First-principles data

Mg2SrN2 (#164) by HSE06 hybrid DFT -> V/N 14.2 Å³ per atom
hexagonal manganese monotelluride by HSE06+D3 -> V/N 23.4 Å³ per atom; vs experimental value: volume = 25.25 Å³/atom (diffraction)
MgKBr3 (#221) by G₀W₀@r2SCAN -> calculated Eg,dir − Eg (G0W0, no excitonic effects) 0.47 eV
BaCaP2S6 (P-1) by DFT (PBE) -> V/N 25.1 Å³ per atom
Ga2Ru (#70) by r2SCAN meta-GGA -> magnetic moment per atom 0.00 μB/atom
BiAgNa2O4 (#11) by r2SCAN meta-GGA -> E_f -1.18 eV/atom
Cs2Li4Te3 (I4/mmm) by G0W0 with spin-orbit coupling -> calculated band-gap energy 3.75 eV
TlNa3Br4 (#47) by r2SCAN+rVV10 -> magnetic moment per atom 0.00 μB/atom
christelite (Cu2Zn3(SO4)2(OH)6·4H2O) by r2SCAN+rVV10 -> E_f -1.26 eV/atom
CsCl-type osmium monosilicide by r2SCAN meta-GGA -> ρ 14.33 g/cc, E_hull (compound itself excluded from the hull) 27 meV atom⁻¹, cohesive energy per atom 6.74 eV/atom, DOS at the Fermi level 0.13 per eV per atom; vs experimental value: density = 13.98 g/cm³ (CsCl type)
BaBe2Ge2O7 (Pmn21) by r2SCAN meta-GGA -> E_f -2.53 eV/atom
WEuON2 (#123) by r2SCAN meta-GGA -> modulus of rigidity (G) 137 GPa, modulus of elasticity 348 GPa